Simulation summary

PBE+D3(BJ) run on WMoS2Se2 in P-6m2, #187, chromium replacing tungsten, 1 out of 4 (remark: doubtful) finished: lattice parameter along the a axis = 3.202 Å, length of lattice vector c = 12.37 Å, mean dopant–neighbour distance over the 6 closest atoms = 2.445 Å, relative change in mean atomic volume = -0.969 %
HSE06@PBE run on CsLiTeO4 in I-4, #82, (100) slab, slab thickness = 9.1 Å finished: theoretical smallest direct gap = 4.477 eV
HSE03 run on ordered InP0.4As0.6 in Cm, #8, neutral vacant arsenic site (site 2 of 3), calculated in a cell of 30 atoms finished: theoretical largest gap near E_F = 0.421 eV, theoretical electronic gap between occupied and empty levels = 0.000 eV, maximum spin magnetic moment on a single atom = 0.090 μB; vs observed: InP0.4As0.6 (alloy, F-43m): band gap = 0.79 eV (film, 77 K, photoluminescence)
SevenNet-l3i5 (machine-learned potential) run on YNi3Rh2 in P6/mmm finished: bulk modulus K = 158 GPa
PBEsol run on Al4SbP3 in P-43m, Sn substituting for Sb, 1 in 4 finished: theoretical electronic gap between occupied and empty levels = 0.000 eV
WC run on B3 AlSb, (110) slab, slab thickness = 10.9 Å (remark: doubtful: it includes the strain energy of another functional's geometry) finished: surface energy σ = 0.6 J m-2
PBEsol run on VW2Si6 in Immm, #71, (010) slab, slab thickness = 7.8 Å finished: surface energy σ = 2.6 J m-2
rVV10 run on NbSnS3Se in Cm, #8, arsenic replacing sulfur (site 5 of 6), 1 out of 18 finished: ΔE_sub = 1.9 eV